Calculated properties

Compound & Symmetry & System & Method & Remark & Result & experimental value \\
\hline
rhombohedral Rh$_2$CuGa$_4$ & R3m, no. 160 & - & the RPA on formation and cohesion (on r²SCAN's orbitals) & - & formation energy by the RPA -0.47 eV per atom; cohesive energy by the RPA 4.11 eV per atom & - \\
tetragonal CaSi$_2$ & - & - & r2SCAN & - & net magnetic moment 0.00 μB per atom & - \\
triclinic Li$_2$Mo$_3$Te$_4$(100) & P-1, no. 2 & - & r²SCAN+rVV10 & - & surface energy 0.41 J/m² & - \\
monoclinic Sc$_4$TiTa$_2$N$_8$ & C2/m, no. 12 & - & r2SCAN & - & volume 11.4 Å³ per atom & - \\
orthorhombic ThMn$_2$Pt$_3$Sb$_3$(130) & Imm2, no. 44 & - & r2SCAN & perhaps lowered by a distortion & surface energy 0.90 J/m² & - \\
trigonal K$_2$Sn(AsO$_4$)$_2$ & P-3, no. 147 & - & r2SCAN & - & volume 16.4 Å³ per atom & - \\
Pt2In2O7 & Fd-3m & (110) surface & r²SCAN+U & - & surface energy 1.83 J/m² & - \\
tetragonal NbIr$_2$ & I4/mmm, no. 139 & without spin polarization & r2SCAN & - & formation energy -0.36 eV per atom & - \\
tetragonal Cu$_4$Te$_2$SeS & I-42m, no. 121 & - & r²SCAN+rVV10 & - & density 6.08 g/cm³; energy above competing phases 11 meV/atom; cohesive energy 3.56 eV/atom; states at Fermi level 0.60 per eV per atom & - \\
tetragonal Mn$_2$Co$_5$Si$_{12}$ & I4/mmm, no. 139 & - & r2SCAN & - & density 5.25 g/cm³; energy above competing phases 42 meV/atom; cohesive energy 4.88 eV/atom; states at Fermi level 0.33 per eV per atom & - \\
orthorhombic Pt$_3$Au$_2$ & Cmcm, no. 63 & - & r2SCAN & - & volume 16.2 Å³ per atom & - \\
tetragonal Ca$_3$EuCl$_4$F$_4$ & P4mm, no. 99 & - & r2SCAN & - & bulk modulus 57 GPa & - \\
trigonal Sc$_3$HfC$_2$ & P3m1, no. 156 & - & r2SCAN & - & bulk modulus 99 GPa & - \\
rhombohedral Mg$_3$Zn$_{11}$O$_{14}$ & R3, no. 146 & - & r²SCAN+rVV10 & - & shear modulus 86 GPa; Young's modulus 224 GPa & - \\
CdZn2Sn3N6 & C222 & - & r²SCAN+rVV10 & - & volume 14.0 Å³ per atom & - \\
rhombohedral Ca$_2$Zn$_2$As$_2$S & R-3m, no. 166 & - & r²SCAN+rVV10 & - & formation energy -1.28 eV per atom & - \\
hexagonal ZrGe$_2$ & P6$_2$22, no. 180 & - & HSE06 & - & volume 17.9 Å³ per atom & ZrGe2 (Cmcm): volume 17.78 Å³/atom (diffraction) \\
tetragonal Al$_2$V$_3$O$_8$ & P4$_3$2$_1$2, no. 96 & - & r2SCAN & - & largest atomic moment 1.28 μB; magnetisation 0.00 T; lead of parallel spins over the best other order -25 meV per magnetic atom & - \\
Ba4Ti2Nb4O13 & Fmm2 & - & r2SCAN & - & bulk modulus 141 GPa & - \\
orthorhombic FeNiB$_2$ & Amm2, no. 38 & - & r2SCAN & - & net magnetic moment 0.00 μB per atom & - \\
monoclinic NbV$_5$C$_3$(010) & C2/m, no. 12 & - & r2SCAN & - & work function 3.45 eV & - \\
4H-GaAs & P63mc & (11-20) surface & r2SCAN & - & surface energy 0.67 J/m² & GaAs (zinc-blende, F-43m): surface energy 0.86 J/m² ((110) face) \\
triclinic InGeF$_7$ & P-1, no. 2 & - & r2SCAN & - & formation energy -2.69 eV per atom & - \\
trigonal SbTe$_3$(02-21) & P-3m1, no. 164 & - & r²SCAN+rVV10 & - & surface energy 0.22 J/m² & - \\
hexagonal LiMn$_6$Si$_6$ & P6/mmm, no. 191 & - & r2SCAN & - & bulk modulus 142 GPa & - \\
trigonal Si$_7$C$_7$F & P-3m1, no. 164 & - & G0W0@r²SCAN & - & calculated band gap by G0W0 2.73 eV & - \\
rhombohedral Mn$_2$Co$_5$Ir$_{13}$ & R3m, no. 160 & - & r2SCAN & - & bulk modulus 285 GPa & - \\
Sr5Nb14O28 & P-6 & - & r2SCAN & - & shear modulus 52 GPa; Young's modulus 134 GPa & - \\
orthorhombic Ba$_6$Y$_6$RhPd$_{24}$Zn$_8$ & Amm2, no. 38 & - & r2SCAN & - & calculated band gap 0.00 eV & - \\
trigonal Si$_2$S$_3$ & P-31m, no. 162 & - & r²SCAN+rVV10 & - & bulk modulus 24 GPa & - \\
tetragonal W$_2$B & I4/m, no. 87 & - & r2SCAN & - & bulk modulus 347 GPa & - \\
rhombohedral ordered In$_{0.5}$Al$_{1.5}$O$_3$ & R3, no. 146 & - & SCAN & - & formation energy -2.92 eV per atom & - \\